First-principles data

Calculations on tetragonal O6 Pb1 Sr2 Zr1 (I4/m, No. 87) (fixed Sr2ZrRuO6 cell) with r²SCAN yield a calculated energy band gap of 3.5 eV.

Calculations on YBiC3N6 (Cm) with BLYP yield an atomic volume of 14 Å³ per atom.

With GAM, we obtain for MgZrGa6 (Cm) (remark: doubtful: it includes the strain energy of another functional's geometry) a formation energy of -0.4 eV/atom.

Calculations on hexagonal Ga2 La1 (P6/mmm, No. 191) (-3.6% (11-20) biaxial strain) with AM05 yield an atomic volume of 22 Å³ per atom. When unstrained Ga2 La1 (P6/mmm) is measured, the volume is 23.72 Å³/atom (293 K, diffraction).

Calculations on trigonal Cl1 Cr1 S1 (P3m1, No. 156) (under 6 GPa pressure) with rev-vdW-DF2+SOC yield a largest local magnetic moment (spin contribution) of 2.869 μ_B and a maximum magnitude of the site-projected orbital moment of 0.015 μ_B.

Calculations on tetragonal Ge1 O4 Ti1 (I-4, No. 82) (+0.75% (001) biaxial strain) with BEEF-vdW yield a me* of 2.66 mₑ.

With r²SCAN, we obtain for monoclinic C1 Ge7 (Pm, No. 6) a lattice parameter along the a axis of 6.291 Å, a unit-cell parameter b of 3.804 Å, a unit-cell parameter c of 6.626 Å, a D_calc of 5.450 g/cm³, a mean distance to the closest neighbouring atom of 2.233 Å and an angle between the a and c axes of the conventional cell of 90.25 degrees.

Calculations on orthorhombic Br10 Cs1 P2 Rb3 (Pmm2, No. 25) with r²SCAN yield a formation energy of -1.3 eV/atom.

Calculations on monoclinic Al1 As4 Ga5 N2 (Cm, No. 8) with r²SCAN yield a calculated energy band gap of 0.0 eV.

With GGA-PBEsol, we obtain for trigonal C4 Mo1 Si2 Ta1 (P3m1, No. 156) a D(E) averaged from about 0.4 eV below to about 0.4 eV above EF of 0.415 states/eV per atom.

Calculations on InZnBi (Cm) with r²SCAN (remark: doubtful: it relaxed to a cell whose proportions differ from the given one's by over 8%; without LO-TO splitting) yield a highest Γ-point phonon frequency of 179 cm^-1.

Calculations on tetragonal As2 Rb2 S1 Sc2 (I4/mmm, No. 139) with PET-MAD-S 1.6 (machine-learned potential) yield a formation energy of -1.2 eV/atom.

With r²SCAN+rVV10, we obtain for rhombohedral Al4 S1 Se1 Te2 (R3m, No. 160) a me* of 0.45 mₑ.

With r²SCAN, we obtain for Cs2K2CdAsP (R-3m) (R-3m order with 0% unlike pairs) a ΔE relative to the R3m configuration of 0.000 meV atom⁻¹.

Calculations on Mo2RhS2Se4 (P3m1) with HSE yield a D(E) averaged from about 0.2 eV below to about 0.2 eV above EF of 0.187 states/eV per atom.

With TASK, we obtain for monoclinic Ga2 O7 Si2 (C2/m, No. 12) ([001] axis strained uniaxially by -3.6%) a mh* (harmonic average over directions) of 1.686 mₑ.